When TiAl3 (phase not stated) is measured, the band gap is 0 eV (metallic, no gap). When D022 titanium trialuminide in I4/mmm is calculated with LAK, the calculated band-gap energy is 0.0 eV.
When C28H12F4N4O2S2 in P-1 is calculated with HSEsol, the calculated band-gap energy is 0.7 eV.
We ran HSE06 on hafnium monoxide in P-62m ([11-20] axis strained uniaxially by -2%) and found that its calculated band-gap energy is 0.4 eV.
We ran B1WC on SnGe4Si7 in P3m1 (+3% biaxial strain in the (0001) plane, other dimensions held) and found that its calculated band-gap energy is 0.6 eV.
When Hf5S2Se6Te2 in P3m1 (+1.2% biaxial strain in the (0001) plane) is calculated with LDA, the calculated band-gap energy is 0.0 eV.
When Ba2PtPdSn4 in Amm2 is calculated with r2SCAN+rVV10, the calculated band-gap energy is 0.0 eV.
In experiments on unstrained ZnSiAs2 (chalcopyrite, I-42d), the band gap is 1.7 eV (300 K, direct). When chalcopyrite zinc silicon arsenide ([001] axis strained uniaxially by +2.4%) is calculated with B3LYP, the calculated band-gap energy is 2.2 eV.
When MoV2 in P6_3/mmc (with the lattice vectors of Fe2Mo) is calculated with PBEsol, the calculated band-gap energy is 0.0 eV.
When C10F22 in P-1 is calculated with rVV10 (remark: doubtful), the calculated band-gap energy is 5.6 eV.
We ran optB88-vdW on C6Pb2Si3Sn in P1 and found that its calculated band-gap energy is 0.0 eV.
We ran PBEsol on Cd3SeTe2 in I4/mmm (at 3 GPa) and found that its calculated band-gap energy is 0.0 eV.
We ran PBEsol on La2ScGaO6 in C2/m and found that its calculated band-gap energy is 4.1 eV.
When O8Sb2Sr3 in R-3m is calculated with GW (G0W0 from PBE), the calculated band-gap energy is 4.8 eV.
In experiments on unstrained CuGaO2 (R-3m), the band gap is 2.55 eV (powder, optical absorption). When delafossite copper gallium oxide (strained +3.38% in shear between [1-100] and [0001]) is calculated with evGW0@PBEsol, the calculated band-gap energy is 2.3 eV.
We ran mBJ on AlGaO7Zn4 in P6_3/mmc (with the lattice vectors of Zn4InAlO7) and found that its calculated band-gap energy is 2.7 eV.
When CsK3S2 in Fmmm is calculated with PBE0, the calculated band-gap energy is 3.7 eV.
We ran PBEsol on Co4CrGa3 in P4/mmm (under 8 GPa pressure) and found that its calculated band-gap energy is 0.0 eV.
We ran HSE06 on Pd2Sc2Sn in P4/mbm and found that its calculated band-gap energy is 0.0 eV.
When CFe7InN in P4_2/mmc is calculated with HISS, the calculated band-gap energy is 0.0 eV.
We ran r2SCAN+rVV10 on C6H8N3O5Re in P-1 (under 6 GPa pressure) and found that its calculated band-gap energy is 3.2 eV.
In the lab, unstrained CuInSe2 (chalcopyrite, I-42d) shows a band gap of 1.04 eV (single crystal, 300 K, spectroscopic ellipsometry). We ran HSE06 on copper indium diselenide in R-3m (biaxially strained by -1.5% in the (0001) plane) and found that its calculated band-gap energy is 0.0 eV.
Experimentally, HgO (Pnma) at ambient pressure has a band gap of 2.2 eV. We ran MS1 on rock-salt HgO in Fm-3m (at 4 GPa) and found that its calculated band-gap energy is 0.0 eV.
We ran PBEsol on Fe2Rh3Pt2Ni in Pmm2 and found that its calculated band-gap energy is 0.0 eV.
We ran HISS on F6MgV in C2/m ((100)-plane biaxial strain: +2%, cell clamped out of plane) and found that its calculated band-gap energy is 3.8 eV.